Simulation summary

With r²SCAN, we obtain for Hf2N2Po (space group C2/c, No. 15) a mean atomic volume of 19 Å^3/atom.

Calculations on Ir3Pt19Cu2Si12 (space group P-42m, No. 111) with r²SCAN yield a shear modulus of elasticity of 71 GPa and a Young's modulus of 192 GPa.

With r²SCAN, we obtain for KB4O6 (space group R-3) a computed band-gap energy of 4.0 eV.

With r²SCAN, we obtain for a (11-23) slab of Sc2CuAl3 (space group R-3m, No. 166) a specific surface energy of 1.5 J m-2.

With r²SCAN, we obtain for NbPtAl (space group Cmcm) a mean atomic volume of 16 Å^3/atom.

Calculations on HfTaC2 (space group R-3m, No. 166) with r²SCAN yield a r2SCAN electron-phonon resistivity at room temperature in the lowest-resistivity direction of 15.27 μΩ-cm, a resistivity anisotropy ρ_max/ρ_min (r2SCAN) of 1.11, a r2SCAN electron-phonon resistivity at 77 K in the Ziman approximation of 2.03 μΩ-cm, a r2SCAN phonon-limited TCR at room temperature of 0.440 % per K, a r2SCAN Drude scattering time τ at room temperature of 7.2 fs and a Drude plasma frequency calculated with r2SCAN of 6.45 eV.

With r²SCAN, we obtain for hexagonal Fe3Sn a ρ_calc of 8.38 g/cc, a signed distance to the hull of all other phases (positive above) of 64 meV atom⁻¹, a cohesive energy E_c of 4.25 eV/atom and a density of states at the Fermi level of 0.56 per eV per atom.

With HSE, we obtain for Zn4CrON4 (space group I-4, No. 82) a computed minimum direct band gap of 2.53 eV.

With r²SCAN, we obtain for Mg4Rh2Te7 (space group P63/mmc, No. 194) a mean atomic volume of 25 Å^3/atom.

With r²SCAN, we obtain for a (11-1) slab of Al3BN4 (space group Cm, No. 8) a specific surface energy of 1.9 J m-2.

With r²SCAN, we obtain for FeGa (space group P4/mmm, No. 123) a ρ_calc of 8.10 g/cc, a signed distance to the hull of all other phases (positive above) of 17 meV atom⁻¹, a cohesive energy E_c of 3.85 eV/atom and a density of states at the Fermi level of 0.21 per eV per atom.

With r2SCAN+rVV10, we obtain for KPb2BiSe4 (space group C2/m, No. 12) a B_0 of 37 GPa.

With r²SCAN, we obtain for Hf2ZrSi2 (space group P4/mbm, No. 127) a shear modulus of elasticity of 99 GPa and a Young's modulus of 242 GPa.

Calculations on Na2ZrSe3 (space group C2/m, No. 12) with the study of doping limits (r2SCAN, against HSE06's band edges) yield a depth of the n-type pinning level below the bottom of the conduction band of -0.30 eV.

Calculations on PrAlO3 (space group P21/c) (no spin) with r²SCAN yield a mean atomic volume of 14 Å^3/atom. When PrAlO3 (R-3c) is measured, the volume is 10.78 Å³/atom (diffraction).

With r²SCAN, we obtain for FeNi8Cu6 (space group P-3m1, No. 164) a mean atomic volume of 11 Å^3/atom.

Calculations on NaFeTiO4 (space group Pmc21, No. 26) with r2SCAN+U yield a B_0 of 151 GPa.

Calculations on Ca3Ta4O12F2 (space group R-3m, No. 166) with HSE yield a heat of formation of -3.2 eV/atom.

With r²SCAN, we obtain for RuSbAs (space group P212121, No. 19) a net magnetic moment μ of 0.0 μB/atom.

With r2SCAN+rVV10, we obtain for Ge9Se16F4 (space group P1, No. 1) a heat of formation of -0.7 eV/atom.

Calculations on MnTi7O16 (space group Pmm2, No. 25) with r²SCAN yield a shear modulus of elasticity of 65 GPa and a Young's modulus of 176 GPa.

Calculations on vanadium pentoxide (V2O5) (space group P4/nmm, No. 129) with r²SCAN yield a ρ_calc of 3.37 g/cc and a cohesive energy E_c of 5.81 eV/atom. In the lab, V2O5 (Pmmn) shows a density of 3.36 g/cm³ (293 K) and a cohesive energy of 5.68 eV per atom (atomization enthalpy at 298 K, from measured heats, thermochemical cycle).

Calculations on the (112) surface of Fe2GaB2 (space group I41/amd) with r²SCAN yield a specific surface energy of 1.8 J m-2.

With PBE0, we obtain for La5Ta2O12 (space group C2/m, No. 12) a computed band-gap energy of 2.5 eV.